chalcopyrite CuGaSe2 (I-42d), at 0.5 GPa
functional: PET-OMAD-S (machine-learned potential)
V/N: 21.3 Å³/atom
observed: CuGaSe2 (I-42d) at ambient pressure: volume 21.76 Å³/atom (293 K, diffraction)

CeAu2Mg (Fm-3m)
functional: PBEsol+SOC
magnetic moment: 0.12 Bohr magnetons per atom

Ba2PdCu (R3m)
functional: r2SCAN meta-GGA
formation enthalpy: -0.33 eV/atom

CuGa3As2Te2 (P-4m2), +0.5% biaxial strain in the (110) plane
functional: PET-OMat-S+D3(BJ) (machine-learned potential)
lowest zone-center optical phonon frequency (negative if imaginary): 48.65 1/cm